Calculated properties

compound, symmetry, functional, result, measured
Ca2CuF8, C2/m, DFT (r2SCAN), calculated least direct gap 0.39 eV, -
BaMgP₂O₇, P2₁/c, DFT (r2SCAN), calculated least direct gap 6.18 eV, -
SbP2O6F, C2/c, r²SCAN+rVV10, calculated least direct gap 4.68 eV; calculated band gap with spin-orbit coupling 4.58 eV, -
CaV₄O₈, Cm, r²SCAN+U, calculated least direct gap 0.45 eV, -
Cs₂AgVS₄, Fddd, r²SCAN+rVV10, calculated least direct gap 1.79 eV, -
InSbSe₃, Cmc2₁, r²SCAN+rVV10, calculated least direct gap 1.15 eV; calculated band gap with spin-orbit coupling 0.37 eV, InSbSe3 (Pnma): band gap 0.92 eV (optical measurement)
BaCa(BO₃)F, Cm, DFT (r2SCAN), calculated least direct gap 4.60 eV, -
LiBaF₃, Pm-3m, DFT (r2SCAN), calculated least direct gap 7.40 eV, "optical gap 10.08 eV (single crystal, VUV absorption edge)"